DFT results

Within r²SCAN, Ni3Pt4Ga in I4/mmm is found to have a volume of 13 Å³/atom.
Mn3Co3Ga2 in Pmmm was studied in r²SCAN, where its volume equals 13 Å³/atom.
As measured, Sr5Mn5O13 (P4/m) has a volume of 12.29 Å³/atom (293 K, diffraction). Within r²SCAN+U, Sr5Mn5O13 in P4/m is found to have a volume of 12 Å³/atom.
Within r²SCAN, Cu2ZrSeS2 in C2/m is found to have a volume of 20 Å³/atom.
Mg2RhSi in P6_3/mmc was studied in r²SCAN, where its volume equals 17 Å³/atom.
Within HSE06, Na2Zn2Si2O7 in Ama2 is found to have a volume of 13 Å³/atom.
Measurements on Ba2CuO2I (P21/m) find a volume of 28.10 Å³/atom (diffraction). Within HSE06, Ba2CuO2I in P2_1/m is found to have a volume of 29 Å³/atom.
Within r²SCAN+rVV10, Ca3MgSe4 in P4/mmm is found to have a volume of 25 Å³/atom.